rhombohedral Hf2NbC2 (R-3m) / hybrid DFT (HSE06) / average volume per atom 14.2 Å³/atom
In2Ga2PAs3 (P3m1), +3.6% uniaxial strain along [0001] / CAM-B3LYP / average volume per atom 25.5 Å³/atom
SrGdZn2Ga2 (P-3m1) / DFT (r2SCAN) / average volume per atom 22.6 Å³/atom
PdTe2 (P-3m1), -0.75% uniaxial strain along [0001] / DFT (r2SCAN) / average volume per atom 25.0 Å³/atom [observed: unstrained PdTe2 (P-3m1): volume = 23.90 Å³/atom (113 K, diffraction)]
orthorhombic MoGeSi (Fdd2) / PET-OMAD-S (machine-learned potential) / average volume per atom 14.0 Å³/atom
trigonal ZnCd3Te4 (P3m1) / TM / average volume per atom 32.7 Å³/atom
orthorhombic LuNbO4 (lutetium orthoniobate) (Cmcm) / DFT (r2SCAN) / average volume per atom 15.6 Å³/atom
hexagonal MoTe2 (molybdenum(IV) telluride) (P63mc) / rVV10 / average volume per atom 26.8 Å³/atom [observed: MoTe2 (P63/mmc): volume = 24.96 Å³/atom (diffraction)]